Pb<sub>2</sub>P<sub>2</sub>Se<sub>6</sub> (space group R-3), temperature: 300 by r²SCAN+rVV10 => κ<sub>L</sub> along the highest-κ direction at 300 K (r2SCAN, BTE) 0.91 W m⁻¹ K⁻¹, κ<sub>L</sub> (avg., isotopically pure, 300 K, r2SCAN-BTE) 0.76 W m⁻¹ K⁻¹, r2SCAN BTE 4ph share of heat-carrying phonon scattering at T = 300 K 10.2 %, phonon mean free path at 50% cumulative lattice thermal conductivity at 300 K (BTE, r2SCAN) 19.0 nm, lattice thermal conductivity along the a axis at 300 K from the Boltzmann transport equation with r2SCAN 0.91 W m⁻¹ K⁻¹, lattice thermal conductivity along the b axis at 300 K (BTE, r2SCAN) 0.91 W m⁻¹ K⁻¹
Sr7LaPt2 (space group R-3m) by r2SCAN meta-GGA => imaginary part of the interband dielectric function averaged over 800–2500 nm 23.8, mean absorption cross section per unit volume of a small sphere in water at wavelengths from 700 to 1350 nm 9.7 μm² per μm³, mean absorption cross section per unit volume of a small sphere in water at wavelengths from 400 to 700 nm 42.9 μm² per μm³
Li3Pd2Tl4 (space group P-3m1) by r2SCAN meta-GGA => D<sub>calc</sub> 10.20 g/cm^3, decomposition energy (negative if stable) 16 meV per atom, E<sub>coh</sub> 2.64 eV per atom, total density of states (TDOS) at E<sub>F</sub> 0.29 per eV per atom
LiSi<sub>2</sub>BN<sub>4</sub> (space group Pmn2<sub>1</sub>) by r2SCAN meta-GGA => rigidity modulus 173 GPa, elastic modulus 417 GPa
PdTe<sub>2</sub> (space group Pnnm) by r2SCAN meta-GGA => V/N 25.9 A^3/atom [measured: PdTe2 (P-3m1): volume 23.90 Å³/atom (113 K, diffraction)]
GaLaN<sub>2</sub> (space group Pmmn) by r2SCAN meta-GGA => enthalpy of formation -0.99 eV per atom
MoHf (space group Pm-3m) by r2SCAN meta-GGA => rigidity modulus 31 GPa, elastic modulus 87 GPa
V<sub>2</sub>Ca<sub>2</sub>O<sub>7</sub> (space group Pnma) by r²SCAN+U => V/N 14.6 A^3/atom
Mg5ZnGa2 (space group I4/mcm) by r2SCAN meta-GGA => net spin moment 0.00 μ_B/atom
ZnSb2O4 (space group P42/mbc) by r²SCAN+rVV10 => net spin moment 0.00 μ_B/atom
Sr4NiCu3 (space group P-6m2) by r2SCAN meta-GGA => net spin moment 0.00 μ_B/atom
CoGe2 (space group Fm-3m), (111) surface, no spin by GGA-PBEsol => electron work function 4.77 eV
Zn<sub>4</sub>SbAsI<sub>2</sub> (space group I-42m), (1 0 2) face by r²SCAN+rVV10 => surface energy 0.43 J/m2
LaYSn2O7 (space group Imma), (011) surface by r2SCAN meta-GGA => surface energy 1.31 J/m2
Cr<sub>2</sub>C (space group Pbcn), (1 2 1) face by r2SCAN meta-GGA => electron work function 4.59 eV
ZnGaAlSiAs4 (space group I-4) by r²SCANh => calculated energy gap 2.04 eV
Fe<sub>4</sub>PbSr<sub>6</sub>O<sub>10</sub>Br<sub>4</sub>Cl<sub>2</sub> (space group P-4m2) by r²SCANh => calculated band gap including spin-orbit coupling 2.38 eV, D<sub>calc</sub> 4.83 g/cm^3, decomposition energy (negative if stable) 48 meV per atom
Zn(OH)2·H2O (space group P1) by r2SCAN meta-GGA => ε<sub>∞</sub> (r2SCAN) 2.39
CdIr2O4 (space group Fd-3m) by HSE06 hybrid DFT => calculated energy gap 1.40 eV
Zn<sub>7</sub>Fe (space group Fm-3m), (1 1 0) face by r2SCAN meta-GGA => electron work function 4.29 eV
TlBiSe2 (space group P4/mmm) by r²SCAN+rVV10 => V/N 27.8 A^3/atom
PbRaGe (space group Pnma) by r2SCAN meta-GGA => enthalpy of formation -0.51 eV per atom
OF<sub>2</sub> (space group Aea2) by BSE on r²SCAN => linear dichroism in F K-edge XAS 4.72 Mb, E<sub>CBM</sub> − E<sub>peak</sub> for the first F K-edge XANES peak (BSE) 8.7 eV
Cd<sub>4</sub>SiAs<sub>4</sub> (space group P2<sub>1</sub>), (1 0 1) face by r²SCAN+rVV10 => surface energy 0.53 J/m2
Lu6Hf2V5Re3B32 (space group Pm) by HSE06 hybrid DFT => V/N 9.7 A^3/atom
SnInS<sub>2</sub> (space group P4/mmm) by r2SCAN meta-GGA => D<sub>calc</sub> 5.26 g/cm^3, decomposition energy (negative if stable) 158 meV per atom, E<sub>coh</sub> 3.34 eV per atom, total density of states (TDOS) at E<sub>F</sub> 0.29 per eV per atom
ZnGa3ON3 (space group P3m1) by HSE06 with spin-orbit coupling where it matters, at 300 K => n-type DOS effective mass m<sub>d</sub>* at the HSE06 level 0.22 mₑ
GaSi4As (space group Imm2) by r2SCAN meta-GGA => calculated direct gap E<sub>g</sub>^dir 1.43 eV
Zn<sub>2</sub>I<sub>3</sub>Br<sub>3</sub> (space group C2) by r²SCANh => ε(0) 6.7
Cs2Ag (space group P21/m), spin-orbit: if heavy by isotropic Eliashberg theory in r²SCAN => T<sub>c</sub> from the isotropic Eliashberg equations using r2SCAN with any SOC correction applied 0.0 K
Bi<sub>2</sub>PTe<sub>3</sub>IBr<sub>2</sub> (space group Cm) by HSE06 with spin-orbit coupling => E<sub>g</sub> (HSE06+SOC) 0.50 eV, VBM spin splitting (HSE06) 181 meV, linear spin-splitting coefficient at the valence band maximum (HSE06) 2.22 eV Å, Rashba-like share of the spin pattern at the top of the valence band (HSE06 hybrid functional) 98 %, fraction of the valence-band-edge spin texture along a single axis (HSE06) 61 %, overall weight of one spin axis in the VB-edge spin texture with the HSE06 hybrid functional 59 %
Zr<sub>2</sub>Y<sub>2</sub>O<sub>7</sub> (space group P-1) by DD-r²SCANH with spin-orbit coupling => smallest vertical gap relative to the band gap E<sub>g</sub>, both from DD-r2SCANH 0.00 eV